crystal, space group, case, method, remark, volume [Å³/atom], observed
ordered Si₀.₅Sn₀.₅, P3m1, +2.4% biaxial strain in the (10-10) plane, DFT (r2SCAN), -, 28.0, -
Al1 Fe1, Imma, +3% biaxial strain in the (001) plane, MS-PBEl, doubtful: it relaxed to a cell whose proportions differ from the given one's by over 8%, 13.4, unstrained Al1 Fe1 (Pm-3m): volume 12.32 Å³/atom (diffraction)
Cu1 Nb2 Sb3, P4̄m2, +1.5% uniaxial strain along [001], PET-MAD-S 1.6 (machine-learned potential), -, 20.1, -
ordered LiTlS₀.₅Te₁.₅, C2, -, HSEsol, -, 30.0, -
Cs1 Te1, Pbam, -, OFR2, -, 43.1, -
elpasolite Cs2LiLaCl6, Fm-3m, -, DFT-LDA, -, 27.8, -
Ga2 In1 N3, I4̄m2, +1.5% uniaxial strain along [001], MACE-MPA-0 (machine-learned potential), -, 13.0, -
Fe1 Hf1 S2, P3̄1m, -, DFT (r2SCAN), not the ground state, 16.3, -
Ag1 As1 O3, C2/m, -, r²SCAN-L, -, 12.4, Ag1 As1 O3 (Pca21): volume 13.57 Å³/atom (diffraction)
C2 Cr2 Nb1, R3̄m, -, DFT-LDA, -, 10.1, -
O6 Pb1 Sc2 Zr1, R3, -, SevenNet-0 (machine-learned potential), -, 13.4, -
α-GeSe, Pnma, -, vdW-DF-cx, -, 23.5, volume 22.57 Å³/atom (diffraction)
Br1 H1 I1 La1, R3m, -, DFT-LDA, -, 25.9, -
Si5 Ti3, P6̄2m, -, DFT (PBEsol), -, 14.0, -
Hf1 Nb1, P2₁/m, -, DFT (PBEsol), -, 19.4, -
As2 Ba3 Bi1, P6̄2m, -, DFT (PBEsol), -, 37.9, -
CsRb2VO4, I-42m, at 2.5 GPa, PET-MAD-S 1.6+D3(BJ) (machine-learned potential), -, 20.1, -
ordered In₀.₇₅Ga₀.₂₅P₀.₇₅As₀.₂₅, Pm, -1.5% biaxial strain in the (001) plane, DFT (r2SCAN), -, 24.4, -
Ni2 V3, I4/mmm, +1% uniaxial strain along [001], hybrid DFT (HSE06), -, 11.9, -
LaRu2GeP, I4mm, -, PET-MAD-S 1.6 (machine-learned potential), -, 18.2, -
Al1 Cu2 S4 Tl1, I4̄, -, HSEsol, -, 19.7, -
Ag2 O4 Zn1, I4₁/a, -, N12, -, 11.5, -
Hf2ZrPbO8, I-4, -, DFT (PBEsol), -, 11.5, -
In1 La2 Te1, Cmcm, -, DFT (r2SCAN), -, 33.8, -
ordered Cd₀.₅Hg₀.₅Be₂S₃, P3m1, -, r²SCANh, -, 17.7, -
At3 Ca1 Na1, P6₃/mmc, -, DFT (PBEsol), -, 45.6, -
ordered Sn₀.₁₂₅Ge₀.₈₇₅, Pmm2, -, hybrid DFT (HSE06), -, 24.4, -
ordered CuAlSe₀.₅S₁.₅, C2, -, r²SCAN+D3(BJ)-ATM, -, 18.9, -
Na2YAgI5Br, P1, -, r²SCAN+D3(BJ)-ATM, -, 36.7, -
stannite Cu2HgSiTe4, I-42m, +1% biaxial strain in the (110) plane, hybrid DFT (HSE06), -, 28.6, -
C1 In1 O1 Y1, R3̄m, -, MACE-MPA-0 (machine-learned potential), -, 16.4, -
LaZnPN, R3m, -, MACE-MPA-0 (machine-learned potential), doubtful: it relaxed to a cell whose proportions differ from the given one's by over 8%, 20.2, -